Simulation summary

Q: What does r²SCAN+rVV10 give for InSe4Tl3 in I-42m?
A: The magnetization M is 0.00 μB/atom.

Task: estimate the DFT (r2SCAN) result for Au2InSb in P-6m2.
Answer: electrical resistivity of a square nanowire 8 nm wide at 300 K (r2SCAN) 29.4 μΩ-cm

Q: What does perturbation theory (r²SCAN) give for Ga4O8Sn in C2/m?
A: The electronic dielectric constant supplied to AMSET is 3.6.

Q: What does a calculation of effective masses (r²SCAN on HSE06's structure, without spin-orbit coupling) give for O8SnZr3 in P1?
A: The absolute CBM offset between spin channels is 0.00 eV, the energy of the next band above the CBM at the same k-point, relative to the CBM is 0.81 eV, the minimum splitting between the top two valence bands near the VBM is 0.04 eV, the mh* along the lightest direction is 1.60 m₀, the highest hole effective mass in any crystal direction is 19.19 m₀ and the energy separation between the VBM and the opposite-spin valence band edge is 0.00 eV.

Q: What does rev-vdW-DF2 give for Pd3Sb2Te2 in R-3m?
A: The theoretical density is 8.28 g/cm3, the energy above the convex hull of competing phases is 29 meV per atom and the D(EF) is 0.53 per eV per atom.

Q: What does AMSET without the carriers' screening of phonons (r²SCAN's bands fitted to HSE06's, with spin-orbit coupling) give for MgHgZn2Se4 in I-42m?
A: The polar optical phonon (POP) fraction of intrinsic hole scattering at 600 K is 96 %, the p-type power factor anisotropy at 600 K (AMSET, best-axis peak over worst-axis value at the same doping) is 1.1, the maximum p-type power factor along the best axis at 600 K from AMSET is 9.1 μW/(cm K²), the σ (p = 10¹⁹ cm⁻³, 600 K, AMSET) is 13 S/cm and the AMSET-calculated mobility at 600 K for a hole concentration of 10¹⁹ cm⁻³ is 8 cm2/V·s.

Q: What does DFT (r2SCAN) give for SeTe5 in C2/c?
A: The magnetization M is 0.00 μB/atom.

Task: estimate the Boltzmann equation in PET-MAD, on a structure that the potential relaxed and DFT didn't result for La2O2(O2) in C2/m (temperature: 300).
Answer: mean lattice thermal conductivity κL at 300 K (BTE, machine learning potential) 8.87 W m⁻¹ K⁻¹, largest principal value of the lattice thermal conductivity tensor at 300 K (machine learning interatomic potential, phonon BTE) 10.39 W m⁻¹ K⁻¹, smallest principal value of the MLIP-based BTE lattice thermal conductivity tensor at 300 K 6.41 W m⁻¹ K⁻¹, max/min LTC anisotropy at 300 K (MLIP-BTE) 1.62, average isotopically pure lattice thermal conductivity at 300 K (BTE, machine-learning potential) 8.88 W m⁻¹ K⁻¹ and mean frequency-normalised phonon linewidth at 300 K from MLIP-based Boltzmann transport 2.02 %

Q: What does r²SCAN+U with the gap of HSE06, with independent particles give for delafossite CuO2Rh?
A: The film extinction coefficient at 248 nm is 1.23 and the optical constant n of the film at a wavelength of 248 nm is 2.71.

Task: estimate the DFT (r2SCAN) result for AlMg3N3 in R3m.
Answer: magnetization M 0.00 μB/atom

Task: estimate the DFT (r2SCAN) result for BiS3Sb in C2/m.
Answer: mh* along the lightest direction 1.17 m₀, highest hole effective mass in any crystal direction 1.78 m₀, DOS effective mass md* for holes 4.41 m₀, separation ΔE between the top valence band and the next lower band at the hole band edge 0.10 eV, minimum splitting between the top two valence bands near the VBM 0.03 eV and energy separation between the VBM and the opposite-spin valence band edge 0.00 eV

Task: estimate the r²SCAN+U result for Ba2CuMoO6 in I4/mmm.
Answer: G-modulus 64 GPa and Young's modulus 165 GPa

Task: estimate the a learned potential, on a structure that the potential relaxed and DFT didn't result for B2ReTa in Amm2.
Answer: MLIP-relaxed volume (no DFT relaxation) 10.52 Å^3/atom, MLIP formation energy (MLIP-relaxed structure, no DFT relaxation) -0.480 eV per atom and ML-potential decomposition energy (negative if stable, structure relaxed by the potential and not by DFT) 132 meV per atom

Task: estimate the DFT (r2SCAN) result for Fe2NiPd in P4/mmm.
Answer: bulk modulus B0 186 GPa

Task: estimate the r²SCAN+U result for O20Ta3V5 in P1.
Answer: theoretical direct band gap 2.12 eV

Q: What does DFT (r2SCAN) give for Mn2NTe in Cmcm (remark: the magnetic order is undecided)?
A: The magnetization M is 0.12 μB/atom.

Task: estimate the DFT (r2SCAN) result for a (0001)-oriented AgScSe2 surface in R-3m.
Answer: surface energy per unit area 0.41 J m⁻²

Task: estimate the DFT (LDA) result for NiThZn12 in Fm-3c.
Answer: G-modulus 62 GPa and Young's modulus 159 GPa

In the lab, SrMoO4 (I41/a) shows a highest zone-centre phonon of 888 cm⁻¹ (spontaneous Raman).
Q: What does r²SCAN+U, harmonic give for scheelite-type SrMoO4 in I41/a (element: Sr)?
A: The lowest optical phonon frequency at Γ from r2SCAN+U (negative if imaginary) is 96 cm-1, the max. phonon frequency at q = 0 (r2SCAN+U, without NAC) is 903 cm-1, the r2SCAN+U frequency of the lowest cell-doubling zone-boundary phonon (imaginary modes listed as negative) is 64 cm-1, the lowest phonon frequency ω_min in r2SCAN+U (negative if imaginary, otherwise set to 0) is 0 cm-1, the maximum phonon frequency (r2SCAN+U) is 918 cm-1 and the ⟨ωph⟩ (r2SCAN+U) is 360 cm-1.

Q: What does DFT (r2SCAN) give for a (21-30)-oriented Dy6Ga3Sn7 surface in P-6?
A: The surface energy per unit area is 0.94 J m⁻².

Task: estimate the hybrid DFT (HSE06) result for CaPbSe2 in R-3m.
Answer: assured hole complexity factor calculated with the HSE06 hybrid functional 0.9, assured DOS mass md* for holes from HSE06 0.25 m₀, Nv*K* (electrons, HSE06) 1.1, HSE06 conduction-band effective mass in the light-mass direction 0.18 m₀, maximum eigenvalue of the electron effective mass tensor at the HSE06 level 0.76 m₀ and minimum vertical separation between the two lowest conduction bands near the CBM (HSE06) 1.36 eV

Q: What does r²SCAN+rVV10 give for Pb2SeTe in R-3m?
A: The volume per atom is 31.4 Å^3/atom.

Experimentally, Pb2GeS4 (α, monoclinic, P21/c) has a band gap of 2.29 eV.
Task: estimate the an optimally tuned hybrid with spin-orbit coupling result for Pb2GeS4 in P21.
Answer: theoretical energy band gap 2.25 eV

Q: What does a learned potential, on a structure that the potential relaxed and DFT didn't give for As3Gd5O5Zn2 in P3m1?
A: The MLIP-relaxed volume (no DFT relaxation) is 17.18 Å^3/atom, the MLIP formation energy (MLIP-relaxed structure, no DFT relaxation) is -2.524 eV per atom and the ML-potential decomposition energy (negative if stable, structure relaxed by the potential and not by DFT) is 59 meV per atom.